At the DFT (PBEsol) level, Sn3SiC2 (space group P3m1) (at 0.5 GPa) shows a density of states within about 0.2 eV of the Fermi level of 0.295 states/eV per atom. At the DFT (PBEsol) level, monoclinic LuInTa2O8 (space group P2, monoclinic) (+3% biaxial strain in the (001) plane) shows a volume of 13 Å³ per atom. At the MEAM (force field) level, B2 PdAl (space group Pm-3m, cubic) (+1% biaxial strain in the (110) plane, other dimensions held) shows an energy relative to the unstrained cell of 2.836 meV/atom and a mean in-plane stress, positive in tension of 3.338 GPa. According to GFN1-xTB (tight binding), tetragonal CSi3 (space group P-4m2, tetragonal) has a volume of 16 Å³ per atom. At the PET-OMat-S (machine-learned potential) level, NaCl-type NaI (+0.8% biaxial strain in the (110) plane) shows a volume of 35 Å³ per atom. Experimentally, unstrained NaI (Fm-3m) has a volume of 33.90 Å³/atom (diffraction). According to PET-OMat-S (machine-learned potential), kieserite-type MgH2SeO5 (+1.5% uniaxial strain along [010]) has an energy relative to the unstrained cell of 0.482 meV/atom and a uniaxial stress, positive in tension of 0.887 GPa. At the DFT (PBE) level, orthorhombic ScInN2 (space group Pmmn, orthorhombic) shows a hole mass (harmonic mean over directions) of 0.582 m_e. According to HSE06@PBE, ZnCdW2O8 (space group P2) (+1.6% uniaxial strain along [100]) has a calculated smallest direct gap of 4.814 eV.